Q: What does DFT (r2SCAN) give for monoclinic indium germanate?
A: The net moment is 0.0 μB per atom.

Q: What does r2SCAN+rVV10 give for CaIn2O4 (Fd-3m)?
A: The net moment is 0.0 μB per atom.

Task: estimate the r2SCAN+rVV10 result for triclinic La1 S5 Se1 (#1).
Answer: density 3.41 g/cm³, energy above competing phases 218 meV/atom and cohesive energy 3.91 eV/atom

Q: What does DFT (r2SCAN) give for RbB6 (Pm-3m)?
A: The energy of formation is 0.0 eV per atom.

Q: What does DFT (r2SCAN) give for the (110) surface of orthorhombic intermetallic FeCo₅Ga₆ (#71)?
A: The surface energy is 1.7 J/m².

Q: What does G0W0 with the Bethe-Salpeter equation (from r2SCAN) give for rhombohedral holmium scandium oxide Ho₃ScO₆ (#148) (remark: 4f levels left out)?
A: The calculated optical gap by G0W0 and the Bethe-Salpeter equation is 6.16 eV, the energy of the lowest direct exciton by G0W0 and the Bethe-Salpeter equation is 6.16 eV and the calculated binding energy of the exciton that the optical gap counts is 0.55 eV.

Task: estimate the r2SCAN+rVV10 result for a Si interstitial defect in trigonal Cd5 Se4 Te1 (#156).
Answer: volume that one added Si atom takes up 5.6 Å³ and change of the cell's net moment with one Si atom added 0.00 μB

Task: estimate the DD-RSH-CAM with spin-orbit coupling result for monoclinic sodium gallium phosphide NaGaP (#12).
Answer: calculated excess of the least direct gap over the band gap by DD-RSH-CAM 0.35 eV

In experiments on AgGa0.5In0.5Se2 (alloy, I-42d), the band gap is 1.4 eV (optical transmission edge).
Task: estimate the hybrid DFT (HSE06) result for tetragonal silver indium gallium selenide Ag₂InGaSe₄ (#82).
Answer: calculated band gap 1.2 eV

Task: estimate the DFT (r2SCAN) result for trigonal ScCl₃ (scandium chloride) (#162).
Answer: net moment 0.0 μB per atom

Q: What does DFT (r2SCAN) give for HfZrO4 (P21)?
A: The volume is 12 Å³ per atom.

Q: What does DFT (PBEsol) give for triclinic barium bismuth iridium oxide Ba₅BiIr₄O₁₈ (#1)?
A: The calculated least direct gap is 0.30 eV.